DFT results

Cr2Fe2PtNi3 (space group I4mm) by DFT (r2SCAN) (remark: doubtful: it relaxed to a cell whose proportions differ from the given one's by over 8%) => frequency of the lowest Γ-point optical mode (negative values denote imaginary frequencies) 116.7 cm-1
HfVNi4 (space group Pmmn), on the lattice of VMoNi4 by HISS => near-Fermi-level density of states (DOS, window half-width ≈ 0.4 eV) 0.464 states/eV per atom
TeSe3O8 (space group Pm) by HSE06+BSE => ground-state direct-exciton binding energy 0.658 eV, spectral position of the lowest-energy bright exciton 4.145 eV, energy at which optical absorption first reaches 10 per micrometre 3.996 eV, reflectivity R(λ = 589 nm) 15.61 %, n(589 nm) 2.307
CrNb4 (space group C2/m) by DFT (r2SCAN) => near-Fermi-level density of states (DOS, window half-width ≈ 0.2 eV) 1.129 states/eV per atom
Ba2Cu2AsSbF2 (space group P4mm) by DFT (PBEsol) => volume per atom 21.1 Å^3/atom
Mg3HfTi2Ag6 (space group Cmmm), +1% uniaxial strain along [100] by MACE-MPA-0 (machine-learned potential) (remark: doubtful: it relaxed to a cell whose proportions differ from the given one's by over 8%) => strain energy E_s 0.381 meV per atom, σ (uniaxial, tension positive) 0.665 GPa
La4PbAsTe2 (space group P2/m) by DFT (r2SCAN) => ΔE_f -1.64 eV atom⁻¹
Ag2Li2TiS4 (space group Cm) by PET-OMat-S (machine-learned potential) => polycrystalline shear modulus in the Voigt-Reuss-Hill approximation 14.77 GPa, VRH Young's modulus 38.45 GPa, highest zone-center phonon frequency of the computed cell 457.0 cm-1, energy difference ΔE with respect to the I-42m ordered configuration -17.38 meV per atom, Voigt-Reuss-Hill Poisson ratio ν_VRH 0.302, isotropic aggregate V_P 3.869 km s⁻¹
YAlGaN3 (space group Imm2) by DFT (PBEsol) => m_h* (harmonic average over directions) 0.440 m0
AuIn5 (space group Cmmm) by SCAN+rVV10 => near-Fermi-level density of states (DOS, window half-width ≈ 0.2 eV) 0.461 states/eV per atom
Ta2Nb4FeIr (space group Pm) by MACE-MPA-0 (machine-learned potential) => frequency of the lowest Γ-point optical mode (negative values denote imaginary frequencies) 72.14 cm-1
CdO (cadmium oxide) (space group Fm-3m), uniaxially strained by +1.5% along [001] by DFT (PBEsol) (remark: without LO-TO splitting) => top zone-centre optical mode 272 cm-1 [experimental value: unstrained CdO (rocksalt, Fm-3m): highest zone-centre phonon 262 cm⁻¹ (infrared measurements)]
SiTe2 (silicon ditelluride) (space group I4/mcm), under 3 GPa by WC => theoretical band gap 0.00 eV
Ni6CoSi7 (space group P4/mmm), constrained to the Ru6CoSi7 lattice by DFT (PBEsol) => near-Fermi-level density of states (DOS, window half-width ≈ 0.4 eV) 0.482 states/eV per atom
SnGeS2Se2 (space group Cm), +1% biaxial strain in the (100) plane by DFT-LDA => theoretical minimum direct band gap 0.518 eV
AuLi8 (space group I4/mmm) by DFT (PBEsol) => volume per atom 17.8 Å^3/atom
SnF4 (tin(IV) fluoride) (space group C2/c), under 4 GPa by HSE06+D3 => lattice constant a 9.471 Å, lattice constant b 4.859 Å, unit-cell parameter c 4.854 Å, mass per unit volume 5.916 g/cm3, mean NN distance 2.065 Å, d_min(Sn–first shell) 2.064 Å [experimental value: SnF4 (I4/mmm) at ambient pressure: density 4.78 g/cm³ (292 K)]
TaCuSi (space group P63/mmc), on the lattice of HfCuSi by HSE12s => theoretical band gap 0.00 eV
V6Cr5Tl (space group Immm) by DFT (PBEsol) => polycrystalline shear modulus in the Voigt-Reuss-Hill approximation 56.85 GPa, VRH Young's modulus 156.6 GPa, Voigt-Reuss-Hill Poisson ratio ν_VRH 0.378, isotropic aggregate V_P 5.893 km s⁻¹, speed of sound (shear waves, polycrystal) 2.614 km s⁻¹, Θ_D (elastic) 375.4 K
TiV5Mo2 (space group I4/mmm) by DFT (PBEsol) => frequency of the lowest Γ-point optical mode (negative values denote imaginary frequencies) 148.7 cm-1
Sc2SbTe (space group Pmmn), constrained to the Sc2SbSe lattice by hybrid DFT (HSE06) => theoretical band gap 0.00 eV
CdBr3 (space group C2) by DFT (PBEsol) => m_h* (harmonic average over directions) 1.929 m0, polycrystalline shear modulus in the Voigt-Reuss-Hill approximation 2.13 GPa, VRH Young's modulus 5.32 GPa, Voigt-Reuss-Hill Poisson ratio ν_VRH 0.247, isotropic aggregate V_P 1.235 km s⁻¹
Hg6S5Se (space group C222), constrained to the Cd6S5Se lattice by DFT (r2SCAN) => mean NN distance 2.551 Å, average distance from the Hg site to its 4 nearest neighbors 2.564 Å
Mn5Ru (space group P-62m) by PET-OMat-S (machine-learned potential) (remark: without LO-TO splitting) => top zone-centre optical mode 272 cm-1
In2BSbAs2 (space group Imm2), +1% uniaxial strain along [100] by DFT (r2SCAN) => lattice constant a 4.079 Å, lattice constant b 4.068 Å, unit-cell parameter c 18.15 Å, mass per unit volume 5.646 g/cm3, mean NN distance 2.466 Å, d_min(As–first shell) 2.316 Å
Fe2Rh5Cu (space group I4/mmm) by MACE-MPA-0 (machine-learned potential) => polycrystalline shear modulus in the Voigt-Reuss-Hill approximation 98.49 GPa, VRH Young's modulus 255.7 GPa, highest zone-center phonon frequency of the computed cell 251.7 cm-1, Voigt-Reuss-Hill Poisson ratio ν_VRH 0.298, isotropic aggregate V_P 5.732 km s⁻¹, speed of sound (shear waves, polycrystal) 3.073 km s⁻¹
ZrCoGe (space group P63/mmc) by PBEsol+DMFT => maximum PM-phase persistent d-shell moment 0.246 μB, maximum equal-time d-shell moment 1.441 μB, quasiparticle mass enhancement factor m*/m_b 1.295
In7Te10 (space group R32), at 6 GPa by DFT (PBEsol) => volume per atom 30.0 Å^3/atom [experimental value: In7Te10 (R32) at ambient pressure: volume 35.52 Å³/atom (diffraction)]
WSiC2 (space group P63mc) by DFT (PBEsol) => near-Fermi-level density of states (DOS, window half-width ≈ 0.2 eV) 0.454 states/eV per atom
Mg5HgSTe5 (space group Pmm2), constrained to the Cd5HgSTe5 lattice by MVS => m_h* (harmonic average over directions) 0.650 m0
wurtz-kesterite Ag2ZnSiS4 by r2SCANh => theoretical band gap 2.89 eV [experimental value: band gap 3.28 eV (monoclinic, direct)]
Tl2VI5Br (space group I4mm) by DFT (r2SCAN) => net spin moment 0.11 μ_B/atom